Computed values

vacancy-ordered double perovskite Cs2ZrI6 / MACE-MPA-0 (machine-learned potential) / bulk modulus B0: 6 GPa
ordered In0.5Ga0.5As (R-3m) / PBEsol / lowest zone-centre optic mode frequency (negative when imaginary): 79.53 1/cm
SmPd2Ga2 (I4/mmm), -2.4% uniaxial strain along [100] / r²SCAN (remark: doubtful: the cells may be in different spin or electronic states, so their differences needn't come from the stated change) / density of states within about 0.2 eV of the Fermi energy: 1.059 states/eV per atom / spin polarisation in the vicinity of the Fermi level: 49.04 % / max. atomic spin moment ms: 5.361 μ_B
ZrSn3S8, sheet, uniaxial strain εyy = -1.5%, y in-plane and ⊥ shortest lattice vector / r²SCAN / EA: 5.82 eV
Nb2CSi (Pmmn) / PBE / heat of formation: -0.38 eV/atom
CdSnI4, sheet / PBE / EA: 3.92 eV
Ca2H3PO6 (P-62m) / r2SCAN+D3(BJ)-ATM / lowest zone-centre optic mode frequency (negative when imaginary): 92.99 1/cm / ε∞ (isotropic average): 3.005 / orientationally averaged refractive index in the long-wavelength limit: 1.733 / extraordinary minus ordinary refractive index: -0.008
Mo2ReS5Se, sheet, +1.6% in-plane biaxial strain / LDA (remark: doubtful) / density of states within about 0.2 eV of the Fermi energy: 0.333 states/eV per atom
wurtzite AlAs / PET-OMAD-S (machine-learned potential) / GH: 35.31 GPa / aggregate Young's modulus Y (VRH): 90.73 GPa / elastic stiffness constant C11: 121.8 GPa / elastic stiffness constant C12: 52.90 GPa / elastic stiffness constant C13: 35.53 GPa / elastic stiffness constant C33: 141.2 GPa; vs expt.: AlAs (F-43m): shear modulus = 44 GPa, Young's modulus = 116 GPa
6H-SiC (P63mc), started as P63mc (form 1) / WC / total-energy difference E − E_P3m1: -0.23 meV/atom
NaAuO (Cmme) / PBEsol / lowest zone-centre optic mode frequency (negative when imaginary): 27.50 1/cm
InAl2PAs2 (Imm2), at the lattice parameters of GaAl2PAs2 / HSE06@PBE / calculated Eg^dir: 2.481 eV
HfTi3O8 (Cm), at 20 GPa / GFN1-xTB (tight binding) (remark: doubtful) / me*: 1.57 m_e
ordered Ge0.125Si0.875C (P3m1) / r²SCAN / mh* (harmonic average over directions): 0.605 m_e / GH: 196.5 GPa / aggregate Young's modulus Y (VRH): 455.6 GPa / elastic stiffness constant C11: 512.1 GPa / elastic stiffness constant C12: 107.7 GPa
NbV2Si6 (C222), at 6 GPa / PBE / density of states within about 0.2 eV of the Fermi energy: 0.473 states/eV per atom
BiCu2InO4 (P2/m) / PBE / bulk modulus B0: 106 GPa
VCr2AlO6 (R3), (0001) biaxial strain, ε = -1% / SevenNet-0+D3(BJ) (machine-learned potential) (remark: not the ground state) / V/N: 9.8 Å³ per atom
cubic KCdF3 (Pm-3m) / PBEsol / V/N: 16.8 Å³ per atom; vs expt.: KCdF3 (Pnma): volume = 16.13 Å³/atom (diffraction)
Ba3ZrTi2O9 (Cmm2) / SevenNet-0+D3(BJ) (machine-learned potential) / heat of formation: -3.27 eV/atom
PtHg2GaPb2 (R-3m), under +4.5% shear between [0001] and [11-20] / PBE / average nearest-neighbor distance ⟨dNN⟩: 2.900 Å / shortest bond length from Hg to its first coordination sphere: 2.897 Å / longest Hg–neighbour distance in the first coordination sphere: 3.530 Å
TiPtAl2 (Fm-3m) / WC / density of states within about 0.2 eV of the Fermi energy: 0.695 states/eV per atom / average band velocity magnitude at EF: 2.845 10⁵ m/s / spin polarisation in the vicinity of the Fermi level: 63.52 % / max. atomic spin moment ms: 1.434 μ_B
GaY2BP4 (Pm) / PBEsol / density of states within about 0.2 eV of the Fermi energy: 0.145 states/eV per atom
GaAlNAs (Pmm2) / PBE+D3(BJ) / average band velocity magnitude at EF: 4.970 10⁵ m/s
H (Cmmm) / r2SCAN+D3(BJ) (remark: doubtful) / V/N: 13.6 Å³ per atom